| Formula | Space group | System | Functional | Remark | Result | measured |
|---|---|---|---|---|---|---|
| monoclinic PtZrHfS6 | Cm, no. 8 | fixed HfZrPtSe6 cell | DFT-HSE06 | - | calculated minimum direct band gap 2.145 eV | - |
| tetragonal Zn2InTi3 | P4/mmm, no. 123 | - | DFT-HSE06 | doubtful: it includes the strain energy of another functional's geometry | E_form -0.16 eV/atom | - |
| tetragonal GaAgPdPt | P4mm, no. 99 | fixed PtPdAgAl cell | MS-PBEl | - | near-Fermi-level density of states (DOS, window half-width ≈ 0.2 eV) 0.253 states/eV per atom; Fermi-surface average of vF 9.581 10⁵ m/s | - |
| Au3Zn | I4/mmm | - | DFT-HSE06 | - | atomic volume 16.8 Å3/atom | Au3Zn (Cmce): volume = 16.26 Å³/atom (diffraction) |
| monoclinic AuAsTe4 | C2/m, no. 12 | at p = 6 GPa | r2SCAN+SOC | - | near-Fermi-level density of states (DOS, window half-width ≈ 0.2 eV) 0.426 states/eV per atom | - |
| trigonal Sn2Si3C4Ge | P3m1, no. 156 | +0.5% [11-20] uniaxial strain | DFT-PBEsol | without LO-TO splitting | maximum zone-center phonon frequency (no LO-TO splitting) 801 cm^-1 | - |
| Ba4BiSb3O10 | P1 | - | DFT-r2SCAN | doubtful: two programs disagree under PBEsol | electron effective mass m* 0.87 m_0 | - |
| cubic SnCo2Sc | Fm-3m, no. 225 | - | DFT-PBEsol | - | E_form -0.45 eV/atom | - |
| monoclinic AsSeI | P21/m, no. 11 | - | rev-vdW-DF2 | doubtful | hole conductivity effective mass (directional harmonic mean) 0.692 m_0 | - |
| rhombohedral AlN | R3m, no. 160 | -1.6% [0001] uniaxial strain | DFT-PBEsol | - | E(ε) − E(0) 3.249 meV atom⁻¹; σ (uniaxial, tension positive) -6.081 GPa | - |
| tetragonal Ga2BAs3 | I-4m2, no. 119 | -1.5% biaxial strain parallel to (001) | DFT-PBEsol | - | E(ε) − E(0) 4.638 meV atom⁻¹; avg. in-plane stress (+ = tension) -2.416 GPa | - |
| orthorhombic AuPtCuMn | Pmmm, no. 47 | - | OFR2 | doubtful: it includes the strain energy of another functional's geometry | E_form -0.23 eV/atom | - |
| monoclinic Al2Mo3Si4 | C2, no. 5 | - | revTPSS | - | calculated band-gap energy 0.00 eV | - |
| orthorhombic Zn2Cd2S3Se | Cmm2, no. 35 | +2.4% [010] uniaxial strain | r2SCAN0 | - | calculated band-gap energy 3.13 eV | - |
| orthorhombic Al3Cu6Mo2Ta | Cmmm, no. 65 | - | DFT-r2SCAN | - | ρ_calc 8.696 g cm⁻³; nearest-neighbor distance averaged over all atoms 2.551 Å; cell parameter a 3.947 Å; lattice parameter b 11.83 Å; c 6.829 Å; mean separation ⟨d⟩ between tantalum and its 12 closest neighbors 2.751 Å | - |
| rhombohedral SrSi2 | R-3m, no. 166 | - | DFT-PBEsol | - | near-Fermi-level density of states (DOS, window half-width ≈ 0.2 eV) 0.192 states/eV per atom; VRH shear modulus G 38.20 GPa; Hill Young's modulus EH 94.85 GPa; Drude plasma energy ħω_p averaged over directions 2.889 eV; unscreened plasma energy in the basal plane 3.111 eV; ρ0λ averaged over transport directions 37.79 10⁻¹⁶ Ω m² | - |
| cubic SnWV6 | Pm-3, no. 200 | - | DFT-PBEsol | - | atomic volume 14.2 Å3/atom | - |
| orthorhombic Al3Co2Fe4Si3 | Imm2, no. 44 | - | DFT-r2SCAN | - | ρ_calc 6.599 g cm⁻³; nearest-neighbor distance averaged over all atoms 2.385 Å; cell parameter a 3.917 Å; lattice parameter b 11.75 Å; c 5.540 Å; mean separation ⟨d⟩ between cobalt and its 8 closest neighbors 2.407 Å | - |
| orthorhombic CuKSe | Cmcm, no. 63 | - | DFT-r2SCAN | - | calculated minimum direct band gap 2.357 eV | - |
| BaAl2S4 | I422 | - | DFT-PBEsol | - | total (electronic + ionic) dielectric constant 8.8 | - |
| monoclinic Cd2Si2P3Sb | C2, no. 5 | - | DFT-PBEsol | - | lowest zone-centre optic mode frequency (negative when imaginary) 52.64 cm^-1 | - |
| orthorhombic Al3GaP3N | Amm2, no. 38 | - | DFT-PBEsol | - | bulk modulus 94 GPa | - |
| ZrTiN2 | C2/m | - | HISS | - | near-Fermi-level density of states (DOS, window half-width ≈ 0.4 eV) 0.305 states/eV per atom | - |
| W3MoC4 | Pmm2 | - | DFT-PBEsol | - | near-Fermi-level density of states (DOS, window half-width ≈ 0.2 eV) 0.173 states/eV per atom; VRH shear modulus G 287.0 GPa; Hill Young's modulus EH 694.7 GPa; Poisson's ratio νH in the Hill approximation 0.210; vL (polycrystal) 7.455 km/s; transverse acoustic velocity vT in polycrystalline form 4.515 km/s | - |
| tetragonal NiTi2B2 | P4/mbm, no. 127 | - | optB86b-vdW | - | E_form -0.76 eV/atom | - |
| orthorhombic Pd2Ta | Immm, no. 71 | -2.25% [001] uniaxial strain | DFT-PBEsol | - | near-Fermi-level density of states (DOS, window half-width ≈ 0.2 eV) 0.588 states/eV per atom; Fermi-surface average of vF 5.361 10⁵ m/s; E(ε) − E(0) 6.847 meV atom⁻¹; σ (uniaxial, tension positive) -6.628 GPa | - |
| Sc3Zn2Al | P-3m1 | - | DFT-r2SCAN | - | lowest zone-centre optic mode frequency (negative when imaginary) 89.55 cm^-1 | - |
| TaGa | Cmcm | - | WC | - | near-Fermi-level density of states (DOS, window half-width ≈ 0.2 eV) 0.224 states/eV per atom; Fermi-surface average of vF 5.148 10⁵ m/s | - |
| SnGe5 | Imm2 | - | DFT-HSE06 | - | E_form 0.03 eV/atom | - |
| monoclinic PtSnS2Te2 | P2/m, no. 10 | -2.4% [100] uniaxial strain | HSE06+D3(BJ) | without LO-TO splitting | maximum zone-center phonon frequency (no LO-TO splitting) 324 cm^-1 | - |
| tetragonal AuAg2Ti | I4/mmm, no. 139 | - | EAM (force field) | - | bulk modulus 124 GPa | - |
| Co2SiGe2 | P-3m1 | - | HSE12s+SOC | - | calculated band-gap energy 0.00 eV | - |